DFT results

the hexagonal BaPdAs (10-11) surface in P6$_{3}$/mmc, No. 194 was studied in r2SCAN+rVV10, where its γ$_{surf}$ equals 1.0 J m⁻². The (011) surface of TcNi3Ge4 in Pm was studied in RPBE, where its ΔE_H (RPBE) equals -0.36 eV. monoclinic KAgBr$_{2}$ in P2/m, No. 10 was studied in r2SCAN+rVV10, where its total magnetic moment per atom equals 0.0 μB/atom. the H$_{3}$C–Si–O–Si–NH$_{2}$ surface dimer was studied in Quantum ESPRESSO (PBE, equivalent core), where its O 1s chemical shift equals -0.70 eV and its Si 2p binding energy shift of the left atom equals 1.28 eV. Within Quantum ESPRESSO (PBE, equivalent core), a surface of HO–Si(NH)–O–Si–PH$_{2}$ dimer units strained to ε = +0.5% is found to have an O 1s chemical shift of 0.07 eV and a shift in 2p binding energy of the Si atom on the right of 1.30 eV. Within r2SCAN+rVV10, tetragonal BaZr$_{2}$TeSe$_{3}$ in I4/mmm, No. 139 is found to have an enthalpy of formation of -1.7 eV atom⁻¹. trigonal Ga$_{2}$UO$_{6}$ in P-31m, No. 162 was studied in r2SCAN+rVV10, where its density ρ equals 7.89 g/cc, its E$_{hull}$ (compound itself excluded from the hull) equals 19 meV per atom and its E$_{coh}$ per atom equals 5.85 eV atom⁻¹. GaAs: GaAs with 1 B and 2 H added, and 1 Ga removed, in charge state −2, structure fe81fb was studied in our DFT code (PBEsol), where its energy relative to the starting structure equals 0.00 eV. GaSb with Zn impurities at 10^17.5 cm⁻³, grown at 425 °C under conditions corresponding to 0.7 on a scale from anion-poor (0) to anion-rich (1) was studied in VASP (PBEsol), where its log10 of the hole concentration in cm⁻³ equals 18.63, its log10 of the solid solubility limit in atoms/cm³ equals 20.56 and its thermodynamic supersaturation equals -0.874 eV. hexagonal Ti$_{3}$Nb$_{2}$Ga$_{3}$ in P6$_{3}$/mcm, No. 193 was studied in r2SCAN, where its total magnetic moment per atom equals 0.0 μB/atom. Within VASP (PBE), Mg–P in Al4Ga30In2N36 is found to have a defect level (VBM = 0) of 0.7043 eV, a temperature of the DLTS peak of 386 K, an emission energy of 2.37 eV and a radiative C$_{n}$ of 0.739 10⁻¹³ cm³/s. Within r2SCAN, rhombohedral Cu$_{3}$Ga$_{2}$Al$_{3}$ in R3m, No. 160 is found to have a bulk modulus of 107 GPa. 3C-SiC:VV⁰ (back atom: Sn) at ε = (+1.5, −2, −0.5)% was studied in r2SCAN energies of spin-polarised determinants, where its E$_{singlet}$ − E$_{triplet}$ equals 0.11 eV. rhombohedral Hf$_{3}$Mo$_{2}$C$_{4}$ in R-3m, No. 166 was studied in r2SCAN, where its calculated E$_{gap}$ equals 0.0 eV. Within VASP (PBE, rigid bands), H|Si3|Cl at −1% strain with 16×10¹² electrons per cm² is found to have a Stark contribution to the band-gap shift of -48 meV, a V$_{gate}$ of 2.25 V and a capacitance-equivalent oxide thickness of 1.72 nm. the cubic LiLu$_{2}$Pd (111) surface in Fm-3m, No. 225 was studied in r2SCAN, where its γ$_{surf}$ equals 1.0 J m⁻². V$_{O3}$ (threefold site) adjacent to Sc in ZrO$_{2}$ with Δμ(O) = −3.5 eV was studied in HSE06, where its thermal trap depth (1st electron) equals 1.33 eV, its optical detrapping energy of the first captured electron equals 2.34 eV, its defect correlation energy U equals 0.580 eV and its E$_{B}$ equals 0.820 eV. chalcopyrite zinc silicon diarsenide was studied in the study of doping limits (r2SCAN, against HSE06's band edges), where its p-type pinning energy relative to the VBM equals -0.37 eV and its E$_{CBM}$ − E$_{pin}$ for n-type doping equals 0.43 eV. Within r2SCAN, GdPd2Cu3 in Imm2 is found to have a volume of 16 A^3/atom. Within r2SCAN, monoclinic TlAsSe₂ in P2₁, #4 is found to have a volume of 30 A^3/atom. In the lab, TlAsSe2 (P21/c) shows a volume of 27.29 Å³/atom (293 K, diffraction). Ca(H2PO2)2 in C2/c was studied in r2SCAN+rVV10, where its enthalpy of formation equals -1.6 eV atom⁻¹. In experiments on it, the formation enthalpy is -1752.7 kJ/mol (single crystal, 298 K). Within r2SCAN, hexagonal ZrCoGa in P-62m, No. 189 is found to have a maximum local magnetic moment of 0.98 Bohr magnetons and a modulus of the electron spin polarization P(E$_{F}$) of 6 %. Within r2SCAN+rVV10, tetragonal cadmium(II) chloride in I-42d, No. 122 is found to have a total magnetic moment per atom of 0.0 μB/atom. Within HSE06 with PBEsol spin-orbit shift, WS2 with 5% WSe2, doped with 10^20.65 cm⁻³ Nb, grown at 1100 °C with anion share 0.8 is found to have an E$_{A}$ − E$_{V}$ of 0.176 eV.